Calculated properties

SrBeGe2S6 (space group P1) was studied in DD-RSH-CAM with spin-orbit coupling, where its computed band gap equals 4.14 eV.

PbSnTe2 (space group R-3m) was studied in r2SCAN+rVV10, where its density equals 7.31 g/cm³, its energy above competing phases equals 5 meV/atom and its cohesive energy equals 3.28 eV/atom.

Within DFT (r2SCAN), NbVO2 (space group Cmmm) is found to have a volume of 11.4 Å³ per atom.

Within DFT (r2SCAN), UCoAs2 (space group P4/nmm) (remark: the magnetic order is undecided) is found to have a magnetic moment of 0.14 μB per atom. Experiment gives UCoAs2 (P4/nmm) a saturation moment per atom of 0.45 μB.

Within DFT (PBE), yavapaiite-type BaGe(PO4)2 (space group C2/m) is found to have a formation energy of -2.32 eV per atom.

(SOBr2)(SO2Cl2) (space group P-1) was studied in r2SCAN+D4, where its formation energy equals -0.65 eV per atom.

Pd2RhTe2 (space group Cmcm) (non-spin-polarized) was studied in DFT (r2SCAN), where its formation energy equals -0.28 eV per atom.

Ba3GeSi2O9 (space group Amm2) was studied in DFT (r2SCAN), where its density equals 4.39 g/cm³ and its cohesive energy equals 5.91 eV/atom.

Within PBEsol with the coupling to phonons, ThAuSi (space group P-6m2) is found to have a Sommerfeld coefficient γ of 16.75 mJ/(mol K²).

KAgF4 (space group I4/mcm) was studied in DFT (r2SCAN), where its computed least direct gap equals 2.28 eV.

Within DFT (r2SCAN), Be3P4O13 (space group P41212) is found to have an electronic permittivity by r2SCAN of 2.29.

Ca2CoO4 (space group I4/mmm) (transition: Néel) was studied in PBE force theorem, where its Curie-Weiss temperature by the force theorem equals 716 K and its magnon bandwidth by the force theorem equals 460 meV.

RbLiPtTe2 (space group P21/m) was studied in hybrid DFT (HSE06), where its computed band gap equals 1.37 eV.

Within r2SCAN+rVV10, Pt3BrCl5 (space group Cm) is found to have a magnetic moment of 0.00 μB per atom.

Within DFT (r2SCAN), Tl2CdSnS4 (space group P4/nbm) is found to have a volume of 26.2 Å³ per atom.

Within DFT (r2SCAN), B2O3 (space group I213) is found to have a magnetic moment of 0.00 μB per atom.

MnFeO3 (space group Cc) (transition: Néel) was studied in r2SCAN+U fit to orders, mean field, where its mean-field Néel temperature by the fit to orders equals 675 K.

Within hybrid DFT (HSE06), TlLa2Cl7 (space group P1) is found to have a computed band gap of 5.59 eV.

Within DFT (r2SCAN), MnOs3 (space group P63/mmc) is found to have a states at Fermi level of 0.57 per eV per atom.

Within DFT (r2SCAN), GeIr2Se4 (space group C2/m) is found to have a volume of 21.8 Å³ per atom.

Within hybrid DFT (HSE06), ordered In0.8Ga0.2P (space group C2) is found to have a computed least direct gap of 1.54 eV. In the lab, In0.8Ga0.2P (alloy, F-43m) shows a band gap of 1.54 eV (single crystal, 300 K, direct, absorption).

Within DFT (PBE), EuZnSi (space group P63/mmc) is found to have a largest atomic moment of 6.74 μB, a magnetisation of 1.24 T, a size of the spin polarisation at Fermi level of 93 % and a lead of parallel spins over the best other order of 26 meV per magnetic atom.

kutnohorite CaMn(CO3)2 was studied in r2SCAN+U, where its largest atomic moment equals 4.30 μB, its magnetisation equals 0.00 T and its lead of parallel spins over the best other order equals -2 meV per magnetic atom.

Cs2CuBr4 (space group Pnma) was studied in DFT (r2SCAN), where its volume equals 38.0 Å³ per atom. As measured, it has a volume of 37.30 Å³/atom (diffraction).

Within DFT (r2SCAN), Li2Mn5Al5 (space group P4/mmm) is found to have a largest atomic moment of 3.57 μB, a magnetisation of 0.25 T and a size of the spin polarisation at Fermi level of 16 %.

MgCrF6 (space group R-3) was studied in r2SCAN+U, where its magnetic moment equals 0.25 μB per atom.

Fe3Co4Si (space group P4/nmm) was studied in DFT (r2SCAN), where its largest atomic moment equals 3.13 μB, its magnetisation equals 2.03 T, its size of the spin polarisation at Fermi level equals 11 % and its lead of parallel spins over the best other order equals 116 meV per magnetic atom.

CaH(BH4) (space group Pmn21) was studied in DFT (r2SCAN), where its density equals 1.53 g/cm³, its energy above competing phases equals 19 meV/atom and its cohesive energy equals 3.29 eV/atom.

GdMgGa (space group P-62m) was studied in DFT (r2SCAN), where its formation energy equals -0.53 eV per atom.

Within DFT (r2SCAN), BaLaCuS3 (space group Pnma) is found to have a density of 5.07 g/cm³, an energy above competing phases of -52 meV/atom and a cohesive energy of 5.12 eV/atom.

Within DFT (PBE), Sc2RuAl (space group P4/mmm) is found to have a volume of 18.1 Å³ per atom.

Li2Ca5B2N6 (space group C2) was studied in DFT (r2SCAN), where its computed band gap equals 0.43 eV.